First-principles data

SnZrS4 (P2/m) by PET-MAD-S 1.6+D3(BJ) (machine-learned potential) -> cell volume per atom 23.0 Å^3/atom
rhombohedral CoCu (#166) by MEAM (force field) -> cell volume per atom 11.6 Å^3/atom
beta-trisilicon tetranitride by r²SCAN -> cell volume per atom 10.4 Å^3/atom [observed: volume = 10.39 Å³/atom (150 K, diffraction)]
tetragonal CaBeTiPb2 (#129) by GGA-PBE -> cell volume per atom 23.6 Å^3/atom
cubic Al3GaP4 (#215) by PET-MAD-S 1.6 (machine-learned potential) -> cell volume per atom 20.5 Å^3/atom
Ag12AlSiSb2 (Fmm2) by GGA-PBEsol -> cell volume per atom 17.4 Å^3/atom
monoclinic TiW2SnS8 (#12) by GGA-PBE -> cell volume per atom 21.2 Å^3/atom
tetragonal BaLi2GeSe4 (#121) by r2SCAN+D3(BJ)-ATM -> cell volume per atom 25.4 Å^3/atom
Mo2Se3Te (Pmc21) by PET-MAD-S 1.6+D3(BJ) (machine-learned potential) -> cell volume per atom 21.9 Å^3/atom
Sn (Ia-3) by GGA-PBE -> cell volume per atom 33.8 Å^3/atom [observed: Sn (I41/amd): volume = 27.05 Å³/atom (diffraction)]
zinc-blende aluminum monophosphide (#216) by PET-OMat-S (machine-learned potential) -> cell volume per atom 20.9 Å^3/atom
orthorhombic CdZn3S2Se2 (#35) by PET-OMat-S (machine-learned potential) -> cell volume per atom 23.3 Å^3/atom
Ca3H2I4 (I4/mmm) by MACE-MPA-0+D3(BJ) (machine-learned potential) -> cell volume per atom 37.4 Å^3/atom
Pt2Mo-type VNi2 (#71) by WC -> cell volume per atom 11.0 Å^3/atom [observed: volume = 11.57 Å³/atom (diffraction)]
tetragonal lithium tetraselenophosphate (#121) by SevenNet-0+D3(BJ) (machine-learned potential) -> cell volume per atom 22.1 Å^3/atom
orthorhombic Cd3SeTe2 (#44) by GGA-PBEsol -> cell volume per atom 31.8 Å^3/atom